DFT results

[r²SCAN] Sr2CaAg4Zn3 in P-4m2: mean Bader charge on strontium atoms = 1.39 e, mean Bader charge on calcium atoms = 1.31 e, mean Bader charge on silver atoms = -0.82 e, mean Bader charge on zinc atoms = -0.27 e
[r²SCAN] Y6P3SeS2 in C2/m: ω_p = 4.58 eV, Fermi-surface rms average of v_F = 7.58 ×10⁵ m/s, resistivity–mean free path product (ρλ) = 18.6 ×10⁻¹⁶ Ω m², minimum plasma energy ħω_p = 4.13 eV, max. plasma freq. = 4.90 eV, product of resistivity and electron mean free path along the most favourable axis = 16.8 ×10⁻¹⁶ Ω m²
[r²SCAN] TiPtZn in P-3m1: mean Bader charge on titanium atoms = 1.55 e, mean Bader charge on platinum atoms = -1.65 e, mean Bader charge on zinc atoms = 0.11 e
[r2SCAN+rVV10] C20H20Cl2N4PtS4 in P-1: occupation n_2p per N atom = 3.2, N 2p-band center vs. VBM (occupied states) = -7.06 eV, occupation n_1s per H atom = 0.6, H 1s-band center vs. VBM (occupied states) = -6.72 eV, occupation n_5d per Pt atom = 8.8, Pt 5d-band center vs. VBM (occupied states) = -2.32 eV
[r²SCAN] BaAg3Cd2 in P6/mmm: PDOS(E_F) of barium 5d orbitals per eV per atom of Ba = 0.74, PDOS(E_F) of silver 4d orbitals per eV per atom of Ag = 0.039, PDOS(E_F) of cadmium 4d orbitals per eV per atom of Cd = 0.009
[r2SCAN+rVV10] β-TeO2: B/G ratio = 1.65, longitudinal speed of sound = 3.32 km s⁻¹, transverse sound velocity = 1.92 km s⁻¹, mean acoustic wave velocity = 2.13 km s⁻¹, T_D = 256 K, κ_ph,min = 0.65 W/mK [experimental value: TeO2 (P41212): transverse speed of sound = 0.617 km/s (slow shear mode); TeO2 (P43212): mean speed of sound = 1.907 km/s (single crystal, 303 K); TeO2 (amorphous): Debye temperature = 249 K (298 K, from elastic constants, sound velocity); TeO2 (tetragonal, P41212): longitudinal speed of sound = 3.472 km/s (293 K, Hill average from single-crystal constants, ultrasonic pulse)]
[r2SCAN+rVV10] LaY3Sb4 in Cmmm, Mössbauer hyperfine parameters of 121Sb: mean isomer shift δ with respect to InSb = 1.35 mm/s
[r²SCAN] MgRuP in Pnma: G-modulus = 76.3 GPa, E-modulus = 197 GPa, Poisson's ratio = 0.29, density ρ = 5.93 g/cm3, bulk modulus (K) = 158 GPa, universal anisotropy index A^U = 0.17
[r2SCAN+U] CeInGa2I6 in R3: valence band effective density of states N_v at 300 K = 1.5e+19 cm⁻³, valence-band separation E_v1 − E_v2 within the VBM spin channel = 0.40 eV, energy offset to the valence-band maximum of the other spin channel = 0.01 eV
[r²SCAN] CaAg2Zn9 in R-3m: mean Bader charge on calcium atoms = 1.35 e, mean Bader charge on silver atoms = -0.18 e, mean Bader charge on zinc atoms = -0.11 e
[r²SCAN] HfTi4Ta in C2/m: mean Bader charge on hafnium atoms = -0.13 e, mean Bader charge on titanium atoms = 0.41 e, mean Bader charge on tantalum atoms = -1.50 e
[r2SCAN+U] YCoF5 in C2/c: enthalpy of formation = -3.52 eV/atom